[B3LYP] YIG (Y3Fe5O12): ε(0) = 19; vs measured: static permittivity = 15 (garnet, microwave frequency)
[MS2] RuGa2 in Fddd, #70: formation enthalpy = -0.5 eV/atom; vs measured: formation enthalpy = -123 kJ/mol, or -0.425 eV per atom (give or take 0.017, by direct synthesis calorimetry)
[PBEsol, Reuss's bound, as under hydrostatic pressure] dwornikite (NiSO4·H2O): compression modulus = 64 GPa; vs measured: bulk modulus = 60 GPa (monoclinic kieserite type (alpha), high-pressure crystallography)
[rVV10] K2Mg(CO3)2 in R-3m, #166: volume per atom = 12 Å3/atom
[GGA-PBE] InNbO4 in P2/c, #13: compression modulus = 161 GPa; vs measured: bulk modulus = 179 GPa (powder, synchrotron X-ray diffraction under pressure)
[HSE06+D3] IrSn2 in Fm-3m: formation enthalpy = -0.4 eV/atom
[r2SCAN with independent particles and r2SCAN's gap, at long wavelengths] KTaO3 in Pm-3m, #221, structure from r2SCAN relaxation: refr. index = 2.21, birefringence = 0.000; vs measured: refractive index = 2.24 (cubic, single crystal, at 623 nm)
[r2SCAN0] pyrite-type MnSe2 (remark: in its own antiferromagnetic order): net spin moment = 0.0 Bohr magnetons per atom; vs measured: MnSe2 (P-3m1): saturation moment per atom = 1.3 μB (monolayer, film, approximate, MBE-grown on GaSe-seeded GaAs)
[DD-RSH-CAM with spin-orbit coupling] wurtzite CdS in P6_3mc, #186, geometry optimized at the r²SCAN+rVV10 level: theoretical direct gap E_g^dir = 2.80 eV; vs measured: band gap = 2.4 eV (greenockite)
[RPBE] rutile MnF2: compression modulus = 72 GPa; vs measured: bulk modulus = 89.81 GPa (rutile, 298 K, adiabatic, Hill average from single-crystal elastic constants, ultrasonic pulse)
[r2SCANh] Gd(NO3)(OH)2 in P2_1, #4, geometry optimized at the r²SCAN+rVV10 level: theoretical direct gap E_g^dir = 5.17 eV
[HSEsol] CeRh3 in Pm-3m: unit-cell parameter a = 3.972 Å; vs measured: a = 4.023 Å (Cu3Au type)
[revPBE] GdScO3 in Pnma, #62 (remark: of the electrons alone, at long wavelengths): refr. index = 2.22, birefringence = 0.0621; vs measured: GdScO3 (Pnma): refractive index = 2.17 (film, ellipsometry at 400 nm)
[HSE06+D3] PbFeO(BO3) in Pnma: shear modulus of a randomly oriented polycrystal = 38.8 GPa, E_iso = 99.9 GPa, aggregate Poisson's ratio = 0.286, c11 = 72.4 GPa, c12 = 43.3 GPa, c13 = 76.0 GPa
[r2SCAN0] rock-salt CaTe: compression modulus = 40 GPa; vs measured: bulk modulus = 42 GPa (NaCl type, mean cation polyhedral modulus, equals crystal's by symmetry)
[vdW-DF2] NbFeSb half-Heusler: volume per atom = 19 Å3/atom
[BLYP] L21 Ru2MnGe (remark: in its own antiferromagnetic order): net spin moment = 0.0 Bohr magnetons per atom
[optB88-vdW] antifluorite Mg2Pb: volume per atom = 27 Å3/atom; vs measured: volume = 26.38 Å³/atom (293 K, diffraction)
[HISS] Na2ZnSn2S6 in Fdd2, on the r2SCAN+rVV10 structure: theoretical direct gap E_g^dir = 3.32 eV; vs measured: band gap = 2.71 eV (orthorhombic)
[B3LYP] Ti2Ga in P63/mmc: Ti spin moment = 1.31 μ_B
[vdW-DF-cx] Li3NiCoMnO6 in C2, #5: net spin moment = 0.1 Bohr magnetons per atom
[r2SCAN0] wolframite-type MgWO4, structure from r2SCAN relaxation: theoretical E_g = 5.9 eV; vs measured: band gap = 4.06 eV (wolframite, direct, optical absorption)
[r2SCANh] hexagonal Sc3In in P6_3/mmc, #194: unit-cell parameter a = 6.394 Å, c = 5.222 Å; vs measured: a = 6.42, c = 5.18 Å (X-ray diffraction)
[optB88-vdW] Ba2TiO4 in P2_1/c, #14: unit-cell parameter a = 6.146 Å, cell parameter along the b axis = 7.686 Å, c = 11.868 Å, angle between the a and c axes = 117.49 °